DFT results

formula & space group & system & expt. & functional & remark & result \\
\hline
hexagonal O$_3$S$_4$Sr$_3$Ta$_2$ & P6$_3$ & - & - & SevenNet-0 (machine-learned potential) & - & volume 21.3 Å³ per atom \\
orthorhombic Se$_6$TlU$_2$ & Immm & biaxially strained by +2.4% in the (001) plane & - & r2SCAN meta-GGA & - & magnetic moment per atom 0.49 μB/atom \\
orthorhombic NO$_2$SrTa & Ima2 & biaxially strained by -1.5% in the (001) plane & - & HSE06 hybrid DFT & - & maximum distance from Sr to its first-shell neighbors 3.104 Å; ε$_{zz}$ (z normal to the (001) plane) 0.992 % \\
orthorhombic Nb$_2$PtSi$_2$ & Immm & - & - & DFT (PBEsol) & - & ρ 9.627 g/cm3; avg. NN distance r$_{NN}$ 2.471 Å; a 3.763 Å; lattice parameter b 5.208 Å; lattice constant c 7.692 Å; mean distance between the niobium site and the 15 closest atoms 2.967 Å \\
tetragonal Si$_4$W$_3$ & I4/mmm & - & - & r2SCAN meta-GGA & - & heat of formation -0.27 eV atom⁻¹ \\
monoclinic LaMoN$_3$ & P2$_1$/m & biaxially strained by +2% in the (001) plane & - & DFT (PBEsol) & - & volume 16.7 Å³ per atom \\
VCo2Ge & Fm-3m & - & - & PET-OMat-S (machine-learned potential) & - & heat of formation -0.24 eV atom⁻¹ \\
orthorhombic MgZr$_7$ & Immm & - & - & MACE-MPA-0 (machine-learned potential) & - & B$_0$ 80 GPa \\
InGaO3 & P61 & - & InGaO3 (P63/mmc): volume 11.42 Å³/atom (diffraction) & r2SCAN meta-GGA & - & volume 15.9 Å³ per atom \\
RhSn4 & P3121 & at 2 GPa & - & DFT (PBEsol) & - & density of states within about 0.4 eV of the Fermi energy 0.328 states/eV per atom \\
orthorhombic Co$_2$GeMoSi$_2$Ti$_3$ & Imm2 & - & - & MACE-MPA-0 (machine-learned potential) & - & heat of formation -0.70 eV atom⁻¹ \\
monoclinic Co$_4$RhRu & C2/m & - & - & DFT (PBEsol) & - & heat of formation 0.49 eV atom⁻¹ \\
orthorhombic AuCdY$_4$Zn$_2$ & Pmm2 & +2.25% (100) biaxial strain, out-of-plane dimension fixed & - & r2SCAN meta-GGA & - & density of states within about 0.2 eV of the Fermi energy 0.742 states/eV per atom; strain energy E$_s$ 10.55 meV atom⁻¹; mean in-plane stress σ$_∥$ (positive = tensile) 3.163 GPa \\
monoclinic Cd$_2$Mg$_2$S$_2$SeTe & Pm & - & - & r2SCAN meta-GGA & - & optical transition energy (median) 6.013 eV \\
rhombohedral AlInS$_3$ & R3c & biaxially strained by +2% in the (0001) plane & - & DFT (PBEsol) & - & minimum optical phonon frequency ω$_{min}$ at the Γ point (imaginary modes negative) 84.03 cm-1; average ε$_∞$ 8.471; directionally averaged long-wavelength refractive index 2.910 \\
orthorhombic AsCu$_3$S$_3$Se & Ama2 & - & - & r2SCAN meta-GGA & - & volume 18.9 Å³ per atom \\
CuFeBr2I2 & P1 & +1% biaxial strain in the (001) plane & - & r2SCAN+rVV10 & - & conduction-band effective mass 4.57 m_e \\
tetragonal Pb$_4$Se$_3$SnTe$_2$ & I4mm & biaxially strained by +2% in the (001) plane & - & HSE06 hybrid DFT & - & ε$_{zz}$ (z normal to the (001) plane) -0.425 % \\
tetragonal CuPt$_5$ & P4/mmm & - & - & r2SCAN meta-GGA & - & volume 14.7 Å³ per atom \\
NbWRu2Rh2 & Imm2 & - & - & HSEsol & doubtful: this method may have relaxed the cell to another structure than the given one & density of states within about 0.2 eV of the Fermi energy 0.793 states/eV per atom \\
orthorhombic AuCuY$_2$ & Pmc2$_1$ & - & - & DFT (PBEsol) & - & heat of formation -0.57 eV atom⁻¹ \\
Ti2TaC & P63/mmc & - & - & HSE06 hybrid DFT & - & volume 14.2 Å³ per atom \\
monoclinic Rh$_7$Sn$_3$ & C2/m & ε_[010] = -3%, uniaxial & - & DFT (PBEsol) & - & calculated E$_g$ 0.00 eV \\
Ge2As2Te5 & P-3m1 & +0.5% uniaxial strain along [0001] & - & rev-vdW-DF2 & - & volume 27.7 Å³ per atom \\